DFT results

diamond-cubic Ge; r2SCAN+rVV10; elastic stiffness c33: 129 GPa; elastic stiffness c44: 67.9 GPa; elastic stiffness c66: 67.9 GPa [observed: C44 67 GPa (single crystal, 293 K, ultrasonic)]
Sc5Ga3 (space group P63/mcm); r2SCAN+D3; net magnetization: 0.00 μ_B/atom
szomolnokite (FeSO4·H2O) (space group C2/c); rev-vdW-DF2; enthalpy of formation: -1.22 eV per atom [observed: formation enthalpy -1243 kJ/mol for FeH2SO5 (298.15 K, compiled experimental value)]
Ta4AlC3 MAX phase; DFT-PBE (remark: the same as without the splitting, since it is a metal in PBE); highest Γ phonon frequency (with NAC): 704 1/cm
Rh (space group Fm-3m); vdW-DF3-opt2; modulus of elasticity in shear (isotropic): 162 GPa; isotropic Young's modulus: 406 GPa; isotropic Poisson's ratio: 0.256; elastic stiffness c11: 439 GPa; elastic stiffness c12: 197 GPa; elastic stiffness c13: 197 GPa [observed: shear modulus 153 GPa, Young's modulus 378 GPa, Poisson's ratio 0.26 (fcc), C11 413 GPa (single crystal), C12 193.5 GPa (single crystal, 300 K)]
BiMn2O5 (space group Pbam); r2SCAN0; calculated electronic band gap: 3.88 eV [observed: band gap 1.2 eV (approximate value)]
MnGa4 (space group Im-3m); r2SCAN+D4; longitudinal wave velocity vl: 5.35 km/s; transverse elastic wave velocity: 3.28 km/s; ΘD: 418 K [observed: Debye temperature 389 K (cubic PtHg4 type, calorimetric, relaxation calorimetry)]
FeOCl (space group Pmmn); PBE+D3 (remark: D3 may have made this false); elastic stiffness c33: 25.7 GPa; elastic stiffness c44: 9.4 GPa; elastic stiffness c66: 45.7 GPa
B2 ScRu; DFT (r2SCAN); lattice constant a: 3.197 angstrom [observed: a = 3.203 Å (experimental lattice constant quoted from earlier work)]
C15 LaPt2; DFT (r2SCAN); enthalpy of formation: -1.15 eV per atom
spinel HgIn2S4; hybrid DFT (HSE06); volume: 23.3 Å³/atom [observed: volume 22.57 Å³/atom (diffraction)]
tarapacaite (K2CrO4); HSE06+D3; high-frequency dielectric constant ε∞: 2.65
calcite-type FeBO3 (space group R-3c); r2SCAN+D3 (remark: D3 may have made this false); volume: 9.1 Å³/atom [observed: volume 8.95 Å³/atom (diffraction)]
marcasite-type CrSb2; revPBE; Cr spin magnetic moment ms: 2.73 μB [observed: ordered moment 1.94 μB (marcasite/loellingite type, for Cr, 4 K, neutron diffraction)]
rutile SnO2 (space group P42/mnm); PBE+D3; high-frequency dielectric constant ε∞: 4.73 [observed: electronic permittivity 4 (rutile, directional average)]
orthorhombic InVO4; vdW-DF3-opt2; modulus of elasticity in shear (isotropic): 41.5 GPa; isotropic Young's modulus: 106 GPa; isotropic Poisson's ratio: 0.279; elastic stiffness c11: 200 GPa; elastic stiffness c12: 63.3 GPa; elastic stiffness c13: 72.0 GPa
chalcopyrite MnGeAs2; vdW-DF3-opt2; enthalpy of formation: 0.06 eV per atom
siderite (FeCO3) (space group R-3c), on the r2SCAN+rVV10 structure; hybrid DFT (HSE06) (remark: on the structure from r²SCAN+rVV10, of the electrons alone, at long wavelengths); refr. index: 1.80; linear birefringence: 0.228 [observed: refractive index 1.79 (siderite, at 589 nm, mean of principal indices), size of the birefringence 0.24 (siderite, at 589 nm)]
antimonselite (Sb2Se3), on the r2SCAN+rVV10 structure; QSGW with the vertex; calculated lowest direct bandgap: 1.55 eV [observed: smallest direct gap 1.17 eV (orthorhombic, 298 K)]
mullite-type Bi2Ga4O9; BLYP; bulk modulus B0: 81 GPa [observed: bulk modulus 102 GPa (synchrotron powder XRD in diamond anvil cell)]
ZrSeS (space group P3m1); revTPSS; volume: 25.4 Å³/atom
huanzalaite (MgWO4), on the r2SCAN structure; G0W0@r2SCAN; calculated electronic band gap: 5.41 eV [observed: optical gap 4.17 eV (at an unstated temperature, by ultraviolet–visible spectroscopy, on a sample made by solid-state reaction)]
Ga4SnS7 (space group Pc), on the r2SCAN structure; QSGW; calculated electronic band gap: 4.22 eV [observed: band gap 3.1 eV]
LiFePO4 (space group Pnma); optB88-vdW; volume: 10.4 Å³/atom [observed: volume 10.40 Å³/atom (293 K, diffraction)]
foordite (SnNb2O6); hybrid DFT (HSE06); lattice constant a: 17.143 angstrom; lattice parameter b: 4.875 angstrom; lattice parameter c: 5.592 angstrom; angle between the a and c axes: 91.67 deg [observed: SnNb2O6 (C2/c): a = 17.12 Å (film, 20 nm, X-ray diffraction, on the paper's own axes)]
Ni2SiO4 (space group Fd-3m); LAK; lattice constant a: 8.111 angstrom [observed: a = 8.043 Å (γ (spinel), 296 K, X-ray diffraction)]
Sb2O5 (space group C2/c); DFT (LDA); lattice constant a: 12.615 angstrom; lattice parameter b: 4.767 angstrom; lattice parameter c: 5.414 angstrom; angle between the a and c axes: 103.87 deg [observed: a = 12.65, b = 4.78, c = 5.42 Å (powder, X-ray diffraction, on the paper's own axes)]
L21 Ru2MnGe; vdW-DF-cx; volume: 13.1 Å³/atom
Cs (space group Fm-3m); r2SCAN+D3; volume: 121.1 Å³/atom [observed: Cs (Im-3m): volume 111.66 Å³/atom (78 K, diffraction)]
CsCl-type TiCo; HSEsol; net magnetization: 0.45 μ_B/atom
rutile-type MnF2; optB86b-vdW; elastic stiffness c33: 156 GPa; elastic stiffness c44: 25.9 GPa; elastic stiffness c66: 66.4 GPa [observed: C33 167.6 GPa (rutile, single crystal, resonance frequency), C44 30.9 GPa (rutile, single crystal, resonance frequency), C66 67.7 GPa (rutile, single crystal, ultrasonic light diffraction)]
hashemite (BaCrO4), on the r2SCAN structure; r2SCANh; calculated electronic band gap: 4.08 eV [observed: band gap 2.63 eV (powder, UV-visible diffuse reflectance)]